First-principles data

Within DFT-r2SCAN, PdPbI6 (space group R-3m, no. 166) (biaxially strained by +0.75% in the (0001) plane) is found to have a lattice parameter a of 12.45 angstrom, a lattice constant c of 7.727 angstrom, a ρ_calc of 5.167 g cm⁻³, a nearest-neighbor distance averaged over all atoms of 2.800 angstrom, a shortest I nearest-neighbour distance of 2.738 angstrom and a distance from iodine to the furthest atom in its first coordination sphere of 2.738 angstrom. Zr2TiMoN4 (space group P2/m, no. 10) was studied in DFT-r2SCAN, where its lattice parameter a equals 5.342 angstrom, its length of lattice vector b equals 3.161 angstrom, its lattice constant c equals 5.506 angstrom, its ρ_calc equals 7.262 g cm⁻³, its nearest-neighbor distance averaged over all atoms equals 2.188 angstrom and its conventional unit cell angle β equals 109.9 deg. CsCl-type cobalt monosilicide (FM ordering) was studied in DFT-PBEsol, where its lattice parameter a equals 2.762 angstrom, its ρ_calc equals 6.855 g cm⁻³ and its nearest-neighbor distance averaged over all atoms equals 2.392 angstrom. When CoSi (cubic, P213) is measured, the density is 6.65 g/cm³. Within r2SCAN+D3(BJ), Hf2Ti2SnS10 (space group C2/m) is found to have a lattice parameter a of 21.91 angstrom, a length of lattice vector b of 3.547 angstrom, a lattice constant c of 8.469 angstrom, a ρ_calc of 4.653 g cm⁻³, a nearest-neighbor distance averaged over all atoms of 2.462 angstrom and a conventional unit cell angle β of 104.7 deg. ordered Hf2NiAs0.75P0.25 (space group Cm, no. 8) (biaxially strained by +0.75% in the (001) plane) was studied in DFT-r2SCAN, where its lattice parameter a equals 10.54 angstrom, its length of lattice vector b equals 7.317 angstrom, its lattice constant c equals 7.552 angstrom, its ρ_calc equals 11.75 g cm⁻³, its nearest-neighbor distance averaged over all atoms equals 2.514 angstrom and its shortest Ni nearest-neighbour distance equals 2.319 angstrom. C20H17N3O3 (space group P1, no. 1) (at 2 gigapascals) was studied in HSE06+D3, where its lattice parameter a equals 5.218 angstrom, its length of lattice vector b equals 8.760 angstrom, its lattice constant c equals 9.118 angstrom, its ρ_calc equals 1.546 g cm⁻³, its nearest-neighbor distance averaged over all atoms equals 1.135 angstrom and its shortest H nearest-neighbour distance equals 1.051 angstrom. In the lab, C20H17N3O3 (P1) shows a = 5.707, b = 8.886, c = 9.503 Å (single crystal, 293 K, single-crystal X-ray diffraction, on the paper's own axes). Mg2Si (space group Pnma) (-0.8% uniaxial strain along [001]) was studied in DFT-r2SCAN, where its lattice parameter a equals 7.004 angstrom, its length of lattice vector b equals 4.191 angstrom, its lattice constant c equals 7.916 angstrom, its ρ_calc equals 2.192 g cm⁻³, its nearest-neighbor distance averaged over all atoms equals 2.668 angstrom and its shortest Si nearest-neighbour distance equals 2.617 angstrom. In the lab, unstrained Mg2Si (CaF2 type, Fm-3m) shows a density of 1.988 g/cm³. In5AlP4As2 (space group P3m1, no. 156) (biaxially strained by +3% in the (11-20) plane) was studied in DFT-HSE06, where its lattice parameter a equals 4.245 angstrom, its lattice constant c equals 21.07 angstrom, its ρ_calc equals 4.527 g cm⁻³, its nearest-neighbor distance averaged over all atoms equals 2.553 angstrom, its shortest In nearest-neighbour distance equals 2.574 angstrom and its distance from indium to the furthest atom in its first coordination sphere equals 2.692 angstrom. Within DFT-r2SCAN, YPd5Se (space group P4/mmm, no. 123) (ε_[001] = +3%, uniaxial) is found to have a lattice parameter a of 4.078 angstrom, a lattice constant c of 7.355 angstrom, a ρ_calc of 9.504 g cm⁻³, a nearest-neighbor distance averaged over all atoms of 2.669 angstrom, a shortest Pd nearest-neighbour distance of 2.584 angstrom and a distance from palladium to the furthest atom in its first coordination sphere of 2.920 angstrom. Within r2SCAN+D3(BJ), C8H7BrO2 (space group P-1) is found to have a lattice parameter a of 7.075 angstrom, a length of lattice vector b of 7.653 angstrom, a lattice constant c of 7.765 angstrom, a ρ_calc of 1.907 g cm⁻³, a nearest-neighbor distance averaged over all atoms of 1.186 angstrom and a shortest C nearest-neighbour distance of 1.081 angstrom. Experimentally, it has a = 7.11, b = 7.747, c = 7.835 Å (single crystal, 173 K, single-crystal X-ray diffraction, on the paper's own axes). MnFeZrGe2 (space group I-4m2, no. 119) (at 3 gigapascals) was studied in DFT-PBEsol, where its lattice parameter a equals 3.726 angstrom, its lattice constant c equals 10.50 angstrom, its ρ_calc equals 7.911 g cm⁻³, its nearest-neighbor distance averaged over all atoms equals 2.454 angstrom, its shortest Mn nearest-neighbour distance equals 2.343 angstrom and its distance from manganese to the furthest atom in its first coordination sphere equals 2.635 angstrom. Within DFT-HSE06, ordered Ba0.5Sr0.5Se0.75Te0.25 (space group Pmmm, no. 47) (biaxially strained by -2% in the (001) plane) is found to have a lattice parameter a of 4.566 angstrom, a length of lattice vector b of 6.420 angstrom, a lattice constant c of 9.478 angstrom, a ρ_calc of 4.867 g cm⁻³, a nearest-neighbor distance averaged over all atoms of 3.208 angstrom and a shortest Ba nearest-neighbour distance of 3.204 angstrom.